DFT results

Within r2SCAN+U+rVV10, rubidium manganese ruthenium chloride (RbMnRuCl6) (P312, #149) is found to have a volume of 28.1 Å³ per atom. Within r2SCAN, the Sc-Ti-Ga compound Sc8TiGa2 (C2/m, #12) is found to have a magnetic moment of 0.00 μB per atom. Within r2SCAN+rVV10, CsUSe2F (P2_1/m, #11) is found to have an electrons per atom (filled shells, Cs 5p) of 6.0, a band centre from the valence band top (filled shells, Cs 5p) of -8.55 eV, an electrons per atom (filled shells, U 6d) of 1.8, a band centre from the valence band top (filled shells, U 6d) of -3.24 eV, an electrons per atom (filled shells, U 5f) of 2.8 and a band centre from the valence band top (filled shells, U 5f) of -0.94 eV. Within r2SCAN, strontium cobalt palladium arsenide (SrCoPdAs2) (I-4m2, #119) is found to have a bulk modulus of 68 GPa. the Ba-Ca-Au compound Ba5CaAu3 (P2/m, #10) was studied in r2SCAN, where its states at the Fermi level equals 0.75 per eV per atom. Within r2SCAN, AgSbF6 (P42/mcm) is found to have an electrons per atom (filled shells, F 2p) of 5.6 and a band centre from the valence band top (filled shells, F 2p) of -4.05 eV. Y4SnAsTe2 (P2/m, #10) was studied in r2SCAN+rVV10, where its mean Bader charge (Y) equals 1.72 e, its mean Bader charge (Sn) equals -2.00 e, its mean Bader charge (As) equals -1.96 e and its mean Bader charge (Te) equals -1.45 e. C9H10O2 (P2_1, #4) was studied in r2SCAN+rVV10, where its electron effective mass equals 3.50 electron masses. Within r2SCAN+rVV10, Zn3AsI2Cl (Pm, #6) is found to have a formation energy of -0.64 eV per atom. Within r2SCAN, the Ti-W-Ir compound Ti4WIr3 (I4/mmm, #139) is found to have a volume of 15.0 Å³ per atom. Within r2SCAN+rVV10, TiP2O6F2 (P-3) is found to have a bulk modulus of 31 GPa. Within r2SCAN, the La-Fe-Al compound La3Fe7Al2 (R-3m, #166) is found to have a magnetic moment of 0.00 μB per atom. Within r2SCAN+rVV10, C7H9Cl4Hg2NO (P-1, #2) is found to have an elastic constant (C45) of 0.8 GPa, an elastic constant (C46) of -0.5 GPa and an elastic constant (C56) of 0.5 GPa. Li2AuNpO6 (C2/m) was studied in r2SCAN, where its electrons per atom (filled shells, Au 5d) equals 8.7, its band centre from the valence band top (filled shells, Au 5d) equals -3.81 eV, its electrons per atom (filled shells, Np 6d) equals 1.7, its band centre from the valence band top (filled shells, Np 6d) equals -3.97 eV, its electrons per atom (filled shells, Np 5f) equals 3.5 and its band centre from the valence band top (filled shells, Np 5f) equals -2.55 eV. As measured, AgBiP2Se6 (R-3) has a band gap of 1.4 eV (powder, 295 K, diffuse reflectance). AgBiP2Se6 (R-3) was studied in HSE06, where its calculated band gap equals 2.05 eV. Within r2SCAN, TlBaSrYCu2O7 (Pm, #6) is found to have an energy above hull of 0.0 meV/atom, a cohesive energy of 4.99 eV/atom, a density of 6.98 g/cm³ and a formation energy with spin-orbit coupling of -2.086 eV/atom.